DFT results

Q: What does r²SCAN give for the (11-20) Li6AgCd2 surface (space group R-3m, no. 166)?
A: The surface energy is 0.63 J m⁻².

Q: What does r²SCAN give for GaAl2As3 (space group Cc, no. 9)?
A: The volume per atom is 22.9 Å^3/atom.

Q: What does r2SCAN+rVV10 give for K2NaAlAs2 (space group Ibam, no. 72)?
A: The magnetization M is 0.00 Bohr magnetons per atom.

Q: What does r²SCAN give for VAl (space group Cmmm, no. 65)?
A: The magnetization M is 0.00 Bohr magnetons per atom.

Q: What does r2SCAN+rVV10 give for the (11-21) surface of PF5 (pentafluorophosphorane) (space group P63/mmc, no. 194)?
A: The surface energy is 0.12 J m⁻².

Task: estimate the r²SCAN result for Mg3NF3 (space group Pm-3m).
Answer: modulus of elasticity in shear 92 GPa and elastic modulus (E) 220 GPa

Q: What does r2SCAN+U give for FeO (iron monoxide) (space group P-1, no. 2)?
A: The magnetization M is 0.00 Bohr magnetons per atom.

Q: What does r²SCAN give for Pd2AuIn2 (space group Cmc21, no. 36)?
A: The heat of formation is -0.45 eV atom⁻¹.

Task: estimate the r²SCAN result for the (221) CaNi3Zn2 surface (space group Cmmm, no. 65) (no spin).
Answer: surface energy 1.50 J m⁻²

Q: What does derived from the RPA on the volume (on r2SCAN's orbitals) give for Th2Cu2Sn (space group Cmmm, no. 65)?
A: The RPA partial density of Th is 6.75 g/cc.

Q: What does diffusion Monte Carlo on cohesion (with LDA's fixed nodes) give for Rb3BS3 (space group P21/c)?
A: The E_coh (DMC) is 3.73 eV atom⁻¹.

Task: estimate the r²SCAN result for Co2Sn13 (space group P-1).
Answer: bulk modulus B 54 GPa

Task: estimate the r2SCAN0 result for SrHfO3 (strontium hafnium oxide) (space group R-3c, no. 167).
Answer: theoretical min. direct gap 6.96 eV, theoretical band gap with SOC 6.87 eV, density 7.70 g/cc and energy above the convex hull of competing phases -45 meV atom⁻¹
Measurements on SrHfO3 (Pnma) find a band gap of 6.1 eV (film, spectroscopic ellipsometry). Measurements on SrHfO3 (cubic perovskite, Pm-3m) find a band gap of 6.1 eV. Measurements on SrHfO3 (perovskite) find a density of 7.74 g/cm³ (from unit-cell volume).

Task: estimate the r²SCAN result for B2 rhodium aluminide (space group Pm-3m, no. 221).
Answer: volume per atom 13.2 Å^3/atom

Task: estimate the r2SCAN+U result for GeV2O6 (space group P42/mnm, no. 136).
Answer: maximum local magnetic moment 0.81 μB, Js 0.00 T and energetic preference for ferromagnetism over the lowest-lying alternative ordering -9 meV per magnetic atom

Task: estimate the r²SCAN result for CaGa2 (space group P63/mmc) (no spin).
Answer: density 4.73 g/cc, cohesive energy (E_coh) 3.19 eV atom⁻¹ and electronic density of states at the Fermi level N(EF) 0.092 per eV per atom